{"formula": "Ca5Ta4O15", "sg": "P-3c1", "xc": "hybrid DFT (HSE06)", "computed energy band gap [eV]": 4.9}
{"formula": "ThTa2O7", "sg": "C2/m", "xc": "hybrid DFT (HSE06)", "computed minimum direct band gap [eV]": 4.27}
{"formula": "V5SiC2", "sg": "Immm", "xc": "DFT (r2SCAN)", "magnetic moment per atom [Bohr magnetons per atom]": 0.0}
{"formula": "LiNbN2", "sg": "Pnma", "xc": "DFT (r2SCAN)", "magnetic moment per atom [Bohr magnetons per atom]": 0.0}
{"formula": "Ti4N5", "sg": "I4/m", "xc": "DFT (r2SCAN)", "G [GPa]": 169, "modulus of elasticity [GPa]": 409}
{"formula": "Ga(IO3)3", "sg": "P63", "xc": "hybrid DFT (HSE06)", "magnetic moment per atom [Bohr magnetons per atom]": 0.0}
{"formula": "Ho2Sn2O7 pyrochlore", "case": "(110)-oriented surface", "xc": "DFT (r2SCAN)", "remark": "4f levels left out", "ionization potential [eV]": 4.4}
{"formula": "LiIr4Al3", "sg": "Im-3m", "xc": "DFT (r2SCAN)", "theoretical density [g/cm3]": 13.65, "energy relative to competing phases [meV/atom]": 32, "cohesive energy (E_coh) [eV per atom]": 5.97, "DOS(E_F) [per eV per atom]": 0.27}
{"formula": "Sr3N2", "sg": "Ia-3", "xc": "r2SCANh", "enthalpy of formation [eV per atom]": -0.6, "experiment": "Sr3N2 (phase not stated): formation enthalpy = -93.4 kcal/mol (298 K)"}
{"formula": "DyPdSn", "sg": "Pnma", "xc": "DFT (r2SCAN)", "mean atomic volume [A^3/atom]": 22, "experiment": "volume = 21.63 Å³/atom (diffraction)"}
{"formula": "NbSe2", "sg": "P-6m2", "xc": "r2SCAN+D4", "remark": "the magnetic order is undecided", "largest atomic magnetic moment [Bohr magnetons]": 0.56, "net magnetization [T]": 0.15, "absolute DOS spin polarization at E_F [%]": 66, "lowest energy among non-FM spin configurations, referenced to FM [meV per magnetic atom]": 1}
{"formula": "ordered HgTe0.8Se0.2", "sg": "R3m", "xc": "r2SCAN+rVV10", "mean atomic volume [A^3/atom]": 34}
{"formula": "Pd7Cu", "sg": "Fm-3m", "xc": "DFT-PBEsol", "magnetic moment per atom [Bohr magnetons per atom]": 0.0}
{"formula": "ScHf5N6", "sg": "C2/m", "xc": "DFT (r2SCAN)", "G [GPa]": 173, "modulus of elasticity [GPa]": 428}
{"formula": "MnNi2", "sg": "Immm", "xc": "DFT (r2SCAN)", "enthalpy of formation [eV per atom]": -0.1}
{"formula": "Nb5S8", "sg": "C2/m", "xc": "r2SCAN+rVV10", "largest atomic magnetic moment [Bohr magnetons]": 0.74, "net magnetization [T]": 0.00, "absolute DOS spin polarization at E_F [%]": 0.00, "lowest energy among non-FM spin configurations, referenced to FM [meV per magnetic atom]": -77}